DFT results

At the PBE0@PBE level, quartz (silicon(IV) oxide) (P3221) shows a theoretical band-gap energy of 8.29 eV. In the lab, SiO2 (P3221) shows a band gap of 8.9 eV (hexagonal, direct). At the GGA-PBEsol level, an ultrathin sheet of NbWTe4 (niobium tungsten telluride) shows a vacuum work function of 5.00 eV. At the PET-OMAD-S (machine-learned potential) level, YTe (P63/mmc) shows a bulk elastic modulus of 62 GPa. As measured, YTe (phase not stated) has a bulk modulus of 67 GPa. At the WC level, monoclinic Nb3V3S8 (niobium vanadium sulfide) (Pm) ((100)-plane biaxial strain: -1.2%) shows an electronic DOS in a window of about ±0.4 eV centered on the Fermi energy of 0.467 states/eV per atom. According to LDA, trigonal Ge2 S5 Sb1 Sc1 (P3m1) has an average electron effective mass of 0.74 m₀. At the GGA-PBE level, orthorhombic ScLuAl2O6 (scandium lutetium aluminum oxide) (Pmma) (at p = 4 GPa) shows a unit-cell parameter a of 7.419 angstrom, a b-axis lattice constant of 5.150 angstrom, a cell length c of 5.100 angstrom, a calculated density of 6.304 g/cm3, an avg. NN distance rNN of 1.929 angstrom and a shortest center-to-vertex distance in the O coordination polyhedron of 1.865 angstrom. According to PBE+D3(BJ), monoclinic Mo1 Re1 S2 Se2 (Cm) has a volume per atom of 18.1 Å³ per atom. According to PBE+D3, rhombohedral CdSnO3 (cadmium metastannate) (R32) (+3% equibiaxial strain in (11-20), other strain components zero) has a ΔE vs. the undeformed cell of 20.70 meV atom⁻¹ and a mean in-plane normal stress in the tension-positive convention of 7.600 GPa. At the GGA-PBE level, monoclinic ordered MgGa0.5Al1.5O4 (C2/m) shows a shortest center-to-vertex distance in the Ga coordination polyhedron of 1.967 angstrom and a longest Ga–neighbour distance in the first coordination sphere of 2.044 angstrom. According to SevenNet-l3i5 (machine-learned potential), cubic intermetallic Cu2AuIn (F-43m) has a lowest q = 0 optical phonon frequency ν_opt (minus sign if imaginary) of 79.41 cm-1. At the HSE06@PBE level, monoclinic ordered Hf0.5Zr0.5O2 (Pc) shows a theoretical band-gap energy of 5.90 eV. At the vdW-DF-cx level, hexagonal I2 In1 P2 V1 (P-6m2) shows an electronic DOS in a window of about ±0.2 eV centered on the Fermi energy of 0.470 states/eV per atom. According to PBE+D3(BJ), trigonal VSn2Se6 (vanadium tin selenide) (P-3m1) has a volume per atom of 23.4 Å³ per atom. According to MACE-MPA-0 (machine-learned potential), monoclinic ordered Sc0.25In0.5Ga0.25N (C2/m) has an enthalpy of formation of -0.32 eV/atom. According to r²SCAN+rVV10, rhombohedral graphite (carbon) (R-3m) (+2% equibiaxial strain in (0001), other strain components zero) has a ΔE vs. the undeformed cell of 26.36 meV atom⁻¹ and a mean in-plane normal stress in the tension-positive convention of 23.43 GPa. At the GGA-PBEsol level, AgCu7O4 (P2/m) (+1.5% biaxial strain in the (010) plane) shows a unit-cell parameter a of 4.359 angstrom, a b-axis lattice constant of 5.586 angstrom, a cell length c of 6.585 angstrom, a calculated density of 6.472 g/cm3, an avg. NN distance rNN of 1.862 angstrom and a shortest center-to-vertex distance in the Cu coordination polyhedron of 1.828 angstrom. According to SevenNet-0 (machine-learned potential), tetragonal Ba2 F1 Sb1 (P4/mmm) has an enthalpy of formation of -2.06 eV/atom. According to GGA-PBE, CoNi2GeAl2 (P4mm) (+2.4% uniaxial strain along [110], other dimensions held) has a net magnetic moment μ of 0.10 Bohr magnetons per atom. At the LDA level, HgZnSTe (R3m) (at 8 GPa) shows a volume per atom of 23.2 Å³ per atom. At the LDA level, orthorhombic Al1 B2 N3 (Fmm2) shows a theoretical band-gap energy of 2.00 eV. At the GGA-PBEsol level, Na2GeO3 (Cmc21) (-3% biaxial strain in the (001) plane) shows a volume per atom of 13.6 Å³ per atom. In experiments on unstrained Na2GeO3 (Cmc21), the volume is 13.83 Å³/atom (diffraction). At the LDA level, rhombohedral BiVC2 (bismuth vanadium carbide) (R3m) shows a theoretical band-gap energy of 0.26 eV. According to GGA-PBEsol, cubic tungstia (remark: doubtful) has an average electron effective mass of 0.23 m₀. Experiment gives WO3 (P21/c) an electron mass of 0.9 m_e (298 K, approximate value). According to GGA-PBE, tetragonal ScIrSi3 (scandium iridium silicide) (I4mm) (ε_[110] = +4.5%, uniaxial) has a volume per atom of 16.6 Å³ per atom.